First-principles data

* Na3AuO (Pm-3m): hybrid DFT (HSE06) theoretical smallest direct band-gap energy Eg,dir 1.81 eV
* MnCoAl2 (I4/mmm): DFT (PBE) volume 12.5 Å³ per atom
* YIrGa2 (Cmcm): DFT (r2SCAN) net spin moment 0.00 Bohr magnetons per atom
* Pb2O3 (P6322): hybrid DFT (HSE06) theoretical energy gap 2.74 eV
* BaTiSeS2 (C2221): hybrid DFT (HSE06) theoretical energy gap 0.48 eV
* RbCrH2O (Ama2): hybrid DFT (HSE06) volume 15.5 Å³ per atom
* AgNO2 (Imm2): optB86b-vdW theoretical energy gap 1.18 eV
* Tl3WO3F3 (P21): r2SCAN+rVV10 shear modulus G 8 GPa, Young's modulus 22 GPa
* Li2AlVO4 (Imma): r2SCAN+U ρ 3.79 g cm⁻³, energy above the convex hull of competing phases 28 meV atom⁻¹
* BaPtN (Cmcm): r2SCAN+rVV10 ρ 8.52 g cm⁻³, energy above the convex hull of competing phases 169 meV atom⁻¹, cohesive energy (E_coh) 5.02 eV atom⁻¹, total density of states (TDOS) at EF 0.40 per eV per atom
* Cu2Ge2Te3 (R-3m): DFT (r2SCAN) net spin moment 0.00 Bohr magnetons per atom
* NdSbO4 (P21/c): r2SCAN+rVV10 incompressibility 162 GPa
* MnFeGaO4 (Imma): r2SCAN+U shear modulus G 66 GPa, Young's modulus 177 GPa
* Te2SO7 (Pmn21): hybrid DFT (HSE06) theoretical energy gap 4.95 eV
* HgBeCrF4 (P4/n): r2SCAN+U volume 16.9 Å³ per atom
* Fr2ZrAs2 (Pn-3m): r2SCAN+rVV10 volume 36.6 Å³ per atom
* TiPdSn (P-62m): DFT (r2SCAN) net spin moment 0.00 Bohr magnetons per atom
* SrPb2WO6 (P21/c): DFT (PBE) ρ 8.29 g cm⁻³, energy above the convex hull of competing phases 102 meV atom⁻¹, cohesive energy (E_coh) 5.41 eV atom⁻¹
* NiF (I-4m2): DFT (r2SCAN) theoretical energy gap 0.00 eV
* Ta4Nb2N3 (C2/m): DFT (r2SCAN) enthalpy of formation -1.04 eV atom⁻¹
* monoclinic NaSbS2: HSEsol theoretical smallest direct band-gap energy Eg,dir 1.44 eV, ρ 3.68 g cm⁻³, energy above the convex hull of competing phases -55 meV atom⁻¹ [measured: NaSbS2 (alloy, Fm-3m): smallest direct gap 2.0 eV (film, optical absorption); NaSbS2 (β, NaCl type, high-temperature modification, Fm-3m): density 3.6 g/cm³ (X-ray density)]
* Ba2SbBSe5 (C2/m): r2SCAN+rVV10 net spin moment 0.00 Bohr magnetons per atom
* LiCrGeO4 (Pnma): r2SCAN+U enthalpy of formation -2.18 eV atom⁻¹
* CuScS2 (R3m): DFT (r2SCAN) theoretical energy gap 1.06 eV [measured: CuScS2 (P3m1): band gap 2.05 eV (powder, diffuse reflection spectroscopy)]